DFT results

delafossite AlCuO2 (space group R-3m, rhombohedral), biaxially strained by +3% in the (10-10) plane; DFT-r2SCAN; ε(0): 9.6; vs measured: unstrained AlCuO2 (R-3m): static permittivity = 5.5 (single crystal, along c, polarized infrared reflectance)
monoclinic F8OW2 (space group C2/m, monoclinic), biaxially strained by +2.4% in the (001) plane; rVV10; volume: 16.3 Å3/atom
tetragonal AgFSeSn (space group P4/nmm, tetragonal); DFT-PBEsol; hole eff. mass (directional harmonic avg.): 0.404 mₑ
rhombohedral Al4AsGaP4 (space group R3m, rhombohedral), using the GaAl4P4Sb cell parameters; PBEsol+D3(BJ); theoretical band-gap energy: 1.37 eV
ZrMo3S5Te3 (space group P3m1); r2SCAN+D3(BJ) (remark: without LO-TO splitting); maximum zone-center phonon frequency (no LO-TO splitting): 438 cm-1
tetragonal Br4Rb2S (space group I4/mmm, tetragonal); DFT (LDA); Debye temperature from elastic constants: 159.2 K
orthorhombic K2PdSe2 (space group Cmc2_1, orthorhombic), using the K2PdS2 cell parameters; DFT-r2SCAN; ε(0): 8.0
orthorhombic AsCa2Mn4N2P (space group Amm2, orthorhombic); DFT-r2SCAN (remark: not the ground state; doubtful); heat of formation: -0.75 eV atom⁻¹
monoclinic AlInSe2Te (space group Cm, monoclinic), biaxially strained by +1.6% in the (001) plane; r2SCAN+rVV10 (remark: doubtful: the gap is so narrow that the bands may be crossed or inverted); theoretical minimum direct band gap: 0.847 eV
monoclinic Ge2SSe3Sn2 (space group Pm, monoclinic), biaxially strained by +1% in the (001) plane; r2SCANh+SOC; theoretical band-gap energy: 1.33 eV
trigonal Ag2BaP2Sr (space group P-3m1, trigonal); PET-MAD-S 1.6 (machine-learned potential); C44: 32.02 GPa; Poisson's ratio (Hill): 0.231; longitudinal wave velocity of the polycrystalline aggregate: 4.312 km s⁻¹; S-wave velocity of the polycrystalline material: 2.550 km s⁻¹; Debye temperature from elastic constants: 288.8 K
tetragonal ordered InP0.25Sb0.75 (space group P-4m2, tetragonal); DFT-r2SCAN; lowest zone-center optical phonon frequency (negative if imaginary): 37.61 cm-1
orthorhombic ordered Ta0.5Nb0.5N (space group Fmmm, orthorhombic); DFT-r2SCAN; heat of formation: -0.79 eV atom⁻¹
tetragonal Ge2W (space group I4/mmm, tetragonal), +1% uniaxial deformation along [110]; DFT-PBEsol; lowest zone-center optical phonon frequency (negative if imaginary): 161.3 cm-1
trigonal Br6CdInRb (space group P312, trigonal); DFT-PBEsol (remark: without LO-TO splitting); maximum zone-center phonon frequency (no LO-TO splitting): 185 cm-1
rhombohedral Cl6HgKNaPb (space group R3, rhombohedral); PET-MAD-S 1.6 (machine-learned potential); C44: 5.83 GPa; maximum phonon frequency at Γ (simulation cell): 246.5 cm-1; mixing energy relative to K2PbHgCl6 and Na2PbHgCl6 in the R3 structure: 6.874 meV atom⁻¹; Poisson's ratio (Hill): 0.405; longitudinal wave velocity of the polycrystalline aggregate: 2.949 km s⁻¹; S-wave velocity of the polycrystalline material: 1.178 km s⁻¹
orthorhombic In2O3 (space group Pbcn, orthorhombic); DFT-r2SCAN; unit-cell edge length a: 7.974 Å; lattice constant b: 5.516 Å; length of lattice vector c: 5.611 Å; density ρ: 7.471 g/cm^3; avg. NN distance r_NN: 2.142 Å; vs measured: a = 7.929, b = 5.482, c = 5.59 Å (powder, on the paper's own axes); In2O3 (phase not stated): density = 7.179 g/cm³ (cubic)
monoclinic BiLuO4 (space group P2/c, monoclinic); DFT-PBEsol (remark: doubtful); hole eff. mass (directional harmonic avg.): 1.087 mₑ
cubic GaTi3 (space group Pm-3n, cubic); SevenNet-0 (machine-learned potential); volume: 16.2 Å3/atom; vs measured: GaTi3 (P63/mmc): volume = 16.54 Å³/atom (diffraction)
orthorhombic GaLa2Te (space group Cmcm, orthorhombic); DFT-PBEsol; Debye temperature from elastic constants: 221.0 K
monoclinic Ag2CO3 (space group P2_1/m, monoclinic), under 5 GPa pressure; DFT-HSE06; lowest zone-center optical phonon frequency (negative if imaginary): 18.23 cm-1
trigonal Al3AsBP3 (space group P3m1, trigonal); DFT-PBEsol; heat of formation: -0.27 eV atom⁻¹
CdSn2As2 (space group R-3m); LAK; electronic DOS in a window of about ±0.2 eV centered on the Fermi energy: 0.263 states/eV per atom
BaHfP2 (space group R-3m); DFT-r2SCAN; heat of formation: -1.32 eV atom⁻¹
trigonal AgGa2Ni2 (space group P-3m1, trigonal); DFT-HSE06; volume: 14.7 Å3/atom
monoclinic Bi2In2Si (space group C2/m, monoclinic); mBEEF; theoretical band-gap energy: 0.00 eV
BeZn2S2Se (space group P3m1); M11-L; hole eff. mass (directional harmonic avg.): 0.453 mₑ
hexagonal CuLaSi (space group P6_3/mmc, hexagonal); DFT-PBEsol; electronic DOS in a window of about ±0.2 eV centered on the Fermi energy: 0.525 states/eV per atom
kesterite Ag2ZnGeS4 (space group I-4); DFT-r2SCAN (remark: without LO-TO splitting); maximum zone-center phonon frequency (no LO-TO splitting): 373 cm-1
tetragonal Sb2ScSi2Zr (space group P4mm, tetragonal); DFT-HSE06; heat of formation: -0.59 eV atom⁻¹
tetragonal NiTa (space group P4/nmm, tetragonal); DFT-PBEsol; heat of formation: -0.26 eV atom⁻¹
monoclinic Al4AsInSb4 (space group Cm, monoclinic); DFT-PBEsol (remark: without LO-TO splitting); maximum zone-center phonon frequency (no LO-TO splitting): 332 cm-1